r2SCAN+D3(BJ) predicts that TaS2 [R-3m] ((0001) plane strained biaxially by -2.4%, remaining dimensions unchanged) (remark: without LO-TO splitting) has a top optical phonon of 393 cm-1. Experiment gives unstrained TaS2 (2H, P63/mmc) a highest zone-centre phonon of 404 cm⁻¹ (single crystal, 300 K, Raman spectroscopy). PET-OMAD-S (machine-learned potential) predicts that CsAuS [Cmcm] (remark: without LO-TO splitting) has a top optical phonon of 329 cm-1. PET-OMat-S (machine-learned potential) gives Ru2W3CN4 [P3m1] (remark: without LO-TO splitting) a top optical phonon of 704 cm-1. PBEsol gives MgCdHgS3 [Imm2] (remark: without LO-TO splitting) a top optical phonon of 345 cm-1.